First-principles data

We ran r2SCAN+rVV10+SOC on Sn3TeS3Se2 (P3m1) and found that its cell volume per atom is 26 Å^3/atom.

When NaSrAlF6 (P312) is calculated with optB88-vdW, the cell volume per atom is 14 Å^3/atom. As measured, NaSrAlF6 (Pna21) has a volume of 12.72 Å³/atom (diffraction).

When F6FrOs (R-3m, no. 166) ((10-10) in-plane biaxial strain of +1%) is calculated with GGA-PBEsol, the cell volume per atom is 20 Å^3/atom.

We ran GGA-PBEsol on ordered AgBTe0.5SSe0.5 (C2, no. 5) and found that its cell volume per atom is 18 Å^3/atom.

When ZnAlPTe (R3m) is calculated with OFR2, the cell volume per atom is 24 Å^3/atom.

We ran r2SCAN+SOC on Cd2Cu (P4/mmm, no. 123) and found that its cell volume per atom is 17 Å^3/atom.

We ran r²SCAN on Al2CuSc (C2/m, no. 12) and found that its cell volume per atom is 16 Å^3/atom.

When SZr2 (P6_3/mmc, no. 194) (uniaxial [0001] strain of -1.5%) is calculated with HSEsol, the cell volume per atom is 20 Å^3/atom.